Within LDA, orthorhombic ScB₃N₄ (Imm2, no. 44) (at p = 3 GPa) is found to have a calculated electronic band gap of 0.0 eV.

trigonal VWS₃Se (P3m1, no. 156) was studied in optB88-vdW, where its net magnetization equals 0.1 μB/atom.

Within LAK, monoclinic Bi₃V₃N₈ (Pm, no. 6) (remark: doubtful: it includes the strain energy of another functional's geometry) is found to have an E_f of -0.1 eV per atom.

Within r²SCAN, rhombohedral ordered Ga₀.₅Al₁.₅O₃ (R3̄, no. 148) (ordering with R3̄ symmetry, 50% of pairs unlike) (remark: doubtful: it includes the strain energy of another functional's geometry) is found to have an E_f of -3.0 eV per atom.

Within PBEsol, trigonal ZrWC (P3m1, no. 156) (under biaxial strain of -0.75% in the (112̄0) plane) is found to have an electronic DOS in a window of about ±0.2 eV centered on the Fermi energy of 0.566 states/eV per atom and a mean Fermi speed of 2.149 10⁵ m/s.

monoclinic Ga₂SbBr (Cm, no. 8) was studied in PBE+D3(BJ) (remark: without LO-TO splitting), where its highest Γ-point phonon frequency equals 233 cm-1.

rhombohedral Zr₃NbC₄ (R3̄m, no. 166) was studied in PBEsol, where its volume equals 12 Å³ per atom.

Within LDA, rhombohedral Ta₂Mo₂O₁₁ (R3̄m, no. 166) (remark: doubtful) is found to have a m_h* (harmonic average over directions) of 2.164 m₀.

Within rev-vdW-DF2, WHfS2Te2 (P-6m2) is found to have an electronic DOS in a window of about ±0.2 eV centered on the Fermi energy of 0.484 states/eV per atom.

monoclinic WMo₂N₃ (Cm, no. 8) was studied in PET-OMAD-S (machine-learned potential) (remark: without LO-TO splitting), where its highest Γ-point phonon frequency equals 632 cm-1.

Within HSE06, rhombohedral ordered RuGe₀.₇₅Si₀.₂₅ (R3, no. 146) (remark: doubtful: the step to a band edge, which was taken from another method's bands, may not hold here) is found to have a calculated minimum direct energy gap of 0.630 eV.

trigonal ordered Mg₀.₅Zn₀.₅O (P3m1, no. 156) was studied in LDA (remark: doubtful: it includes the strain energy of another functional's geometry), where its structural energy difference relative to the P4mm form equals 14.06 meV atom⁻¹.

Within PBE, rhombohedral InAlAsSb (R3m, no. 160) (-1.5% axial strain in the [0001] direction) is found to have a lowest optical-branch frequency at the BZ center (negative for an imaginary mode) of 43.93 cm-1.

monoclinic ordered Hf₀.₅Zr₀.₅O₂ (P2₁/c, no. 14) was studied in rev-vdW-DF2, where its calculated minimum direct energy gap equals 3.595 eV.

Within PBE, trigonal MgZn₅O₆ (P31m, no. 157) (under biaxial strain of -0.75% in the (0001) plane) is found to have a m_h* (harmonic average over directions) of 0.599 m₀, a strain energy per atom of 0.982 meV atom⁻¹ and a direction-averaged in-plane stress σ_ip (positive for tension) of -1.561 GPa.

Pb2TiSnO6 (Amm2) was studied in PBE (remark: doubtful: the cell's symmetry or starting geometry may have kept it from a lower structure), where its m_h* (harmonic average over directions) equals 0.635 m₀.

Within PBEsol, orthorhombic FeCoNi₂B₂ (Fmm2, no. 42) (-2.4% axial strain in the [010] direction) is found to have a volume of 8 Å³ per atom.

Within PBE, a sheet of GeMoTe₃ (remark: not the ground state; doubtful: a missing or small moment may come from starting with too little spin, or none) is found to have an electron work function of 4.6 eV.

Within PBEsol, hexagonal Al₅C₃P (P6₃mc, no. 186) is found to have an E_f of -0.1 eV per atom.

cubic CoSbS (P2₁3, no. 198) (-2.4% (001) biaxial strain, out-of-plane dimension fixed) was studied in PBE0, where its calculated minimum direct energy gap equals 2.228 eV. Measurements on CoSbS (Pbca) find a band gap of 0.69 eV (undoped, from high-temperature resistivity, Arrhenius fit of resistivity).

trigonal ordered ZnS₀.₇₅Se₀.₂₅ (P3m1, no. 156) (+2% axial strain in the [112̄0] direction) was studied in PBEsol, where its ⟨ε_⊥⟩ equals -0.603 %.

tetragonal NaGdGa₆ (P4/mmm, no. 123) (under biaxial strain of -3% in the (110) plane) was studied in PBE, where its net magnetization equals 0.9 μB/atom.

Within vdW-DF-cx, hexagonal ordered Si₀.₅Ge₀.₅ (P6̄m2, no. 187) (+2.4% (101̄0) biaxial strain, out-of-plane dimension fixed) is found to have a calculated electronic band gap of 0.0 eV. As measured, Si0.5Ge0.5 (alloy, amorphous) has an optical gap of 1.45 eV (film, hydrogenated a-Si,Ge:H, about 50 at.% Ge, glow discharge, Tauc plot).

cubic Hf₃MoC₄ (Pm3̄m, no. 221) was studied in MACE-MPA-0 (machine-learned potential), where its E_f equals -0.7 eV per atom.

orthorhombic W₃Mo₃B₂P₂ (Amm2, no. 38) (under biaxial strain of +2% in the (001) plane) was studied in LDA, where its electronic DOS in a window of about ±0.2 eV centered on the Fermi energy equals 0.537 states/eV per atom, its strain energy per atom equals 13.39 meV atom⁻¹ and its direction-averaged in-plane stress σ_ip (positive for tension) equals 8.652 GPa.

A sheet of NbMo2ReS8 (+1% biaxial strain in its plane) was studied in PBE, where its m_h* (harmonic average over directions) equals 3.334 m₀, its strain energy per atom equals 2.965 meV atom⁻¹ and its average in-plane stress σ_2D (+ tensile, − compressive) equals 1.564 N/m.

Within SevenNet-l3i5 (machine-learned potential), a sheet of NaF₂ is found to have an E_f of -1.7 eV per atom.

Within vdW-DF2, tetragonal ordered InSb₀.₆As₀.₄ (I4̄m2, no. 119) (under biaxial strain of -2.25% in the (001) plane) is found to have a volume of 37 Å³ per atom.

Within PBE, Hf₂InC MAX phase (under biaxial strain of +3% in the (0001) plane) (remark: doubtful) is found to have a strain energy per atom of 29.19 meV atom⁻¹.

pyrophanite (MnTiO3) (R-3) (-3% biaxial strain in the (0001) plane) was studied in PET-OMat-S (machine-learned potential), where its volume equals 11 Å³ per atom. When unstrained MnTiO3 (R-3) is measured, the volume is 10.89 Å³/atom (diffraction).

Within PBE+D3(BJ), monoclinic ZrPtSe₄ (P2/c, no. 13) is found to have an a-axis length of 5.924 Å, a lattice parameter b of 7.137 Å, a c of 6.397 Å, a mass per unit volume of 7.400 g cm⁻³, a nearest-neighbor distance averaged over all atoms of 2.567 Å and a β (conventional cell) of 92.17 deg.

Within r2SCAN+rVV10, monoclinic SnWS₄ (P2/m, no. 10) (in the SnWSe₄ lattice) is found to have a calculated electronic band gap of 0.0 eV.